First-principles data

hexagonal CaLaIn(0001) surface (P63/mmc) by r2SCAN -> electron work function 2.6 eV
rhombohedral Nb7Fe6 (R-3m) by r2SCAN+rVV10 -> compression modulus 184 GPa
Na4Ba3As4 (Immm) by r2SCAN+rVV10 -> mass per unit volume 4.41 g/cm^3, decomposition energy (negative if stable) -6 meV atom⁻¹, atomization energy per atom 3.12 eV/atom
tetragonal Ta4NiB(101) surface (P4/nbm), NSP calculation by r2SCAN -> surface energy 3.0 J/m²
Cs3TlBi2 (Ibam), (010) surface by r2SCAN+rVV10 -> ionisation energy 2.5 eV
orthorhombic TlTa2S4 (Imm2) by r2SCAN+rVV10 -> modulus of elasticity in shear 33 GPa, E-modulus 84 GPa
monoclinic La4Mg7Ge6 (C2/m) by r2SCAN -> volume 24 Å³ per atom [experimental value: volume 23.76 Å³/atom (296 K, diffraction)]
monoclinic Ba3ZnO4 (C2/c), NSP calculation by r2SCAN+rVV10 -> volume 19 Å³ per atom
orthorhombic CaCdSiSe4 (Ama2) by r2SCAN+rVV10 -> mass per unit volume 4.63 g/cm^3, decomposition energy (negative if stable) 16 meV atom⁻¹, atomization energy per atom 3.81 eV/atom
ilmenite-type CoMnO3(0001) surface by r2SCAN -> electron work function 4.5 eV
tetragonal MnCdSb (P4/nmm) by r2SCAN -> compression modulus 54 GPa
triclinic La36WMo5O72 (P-1) by HSE06 -> calculated band gap including spin-orbit coupling 3.70 eV
cubic YMgNi4 (F-43m) by r2SCAN (remark: the magnetic order is undecided) -> magnetization M 0.1 μ_B/atom
orthorhombic TmCuGa (Imm2) by r2SCAN -> compression modulus 94 GPa
GdPt2Sn (P63/mmc), (10-13) surface by r2SCAN -> electron work function 3.8 eV
hexagonal molybdenum disulfide (P63/mmc), Ru incorporated on the Mo sublattice (Ru_Mo) by the study of a defect in HSE06 (with r2SCAN+rVV10's lattice and size correction) -> HSE06 donor ionization energy 1.09 eV, HSE06 defect acceptor level above the VBM 1.26 eV, depth of the deepest CTL from the closest band edge (HSE06 hybrid functional) 0.37 eV
monoclinic Ba16Cu15GaO24 (Cm) by r2SCAN -> magnetization M 0.0 μ_B/atom
NiAs-type cobalt monoantimonide by r2SCAN -> largest atomic magnetic moment 0.72 μ_B, μ_0M_s 0.00 T, unsigned degree of spin polarisation at E_F 0.00 %, FM stabilisation energy against the most favourable competing order -14 meV per magnetic atom
tetragonal bismuth oxyiodide (P4/nmm) by HSE06 -> calculated bandgap energy 2.3 eV [experimental value: band gap 1.73 eV]
orthorhombic Er2HfS5 (Pnma) by HSE06 with spin-orbit coupling where it matters, at 300 K (remark: without spin-orbit coupling) -> HSE06 hole DOS mass 0.71 m_0
tetragonal Ag2CdSiSe4(001) surface (I-42m) by r2SCAN+rVV10 -> ionisation energy 5.1 eV
orthorhombic EuBN (Cmcm) by r2SCAN -> magnetization M 0.0 μ_B/atom
cubic Sr6ZrO8 (Fm-3m) by r2SCAN -> modulus of elasticity in shear 59 GPa, E-modulus 145 GPa
orthorhombic Ba4Ag4Si2Te9 (Pbam) by r2SCAN -> modulus of elasticity in shear 18 GPa, E-modulus 47 GPa